DFT results

Calculations on BaCaHgAs2 (space group Cmc21) with HSE06 hybrid DFT yield a calculated smallest valence-to-conduction band gap at the same k-point of 0.808 eV. With HSE06 hybrid DFT, we obtain for Hf2ZrO (hafnium zirconium oxide) (space group Cc) ((001) in-plane biaxial strain of +1%) a N(E) within ~0.2 eV of EF of 0.223 states/eV per atom, a strain energy of 3.248 meV atom⁻¹ and a direction-averaged in-plane stress σip (positive for tension) of 2.922 GPa. With BLYP, we obtain for anatase titanium(IV) oxide a calculated smallest valence-to-conduction band gap at the same k-point of 2.355 eV. When it is measured, the smallest direct gap is 3.98 eV (anatase, experiment quoted from earlier work). Calculations on the Pt-Pd-Ni compound Pt2Pd2Ni5 (space group C2/m) with MACE-MPA-0 (machine-learned potential) yield a K0 of 199 GPa. With DFT (PBEsol), we obtain for the Y-Zn-Pb compound Y2Zn2Pb (space group P4/mbm) a lowest zone-center optical phonon frequency (negative if imaginary) of 52.79 cm⁻¹. Calculations on KTlCdSnTe4 (space group I222) with DFT (PBEsol) yield a volume per atom of 32.0 Å³/atom. With LDA (VWN), we obtain for ordered Mg0.5Zn0.5Se (space group P4/mmm) a N(E) within ~0.2 eV of EF of 0.307 states/eV per atom and a mean Fermi velocity ⟨vF⟩ of 3.154 10⁵ m/s. Calculations on TiSi2C3 (space group Cmc21) with r2SCAN meta-GGA yield a formation enthalpy of -0.30 eV atom⁻¹.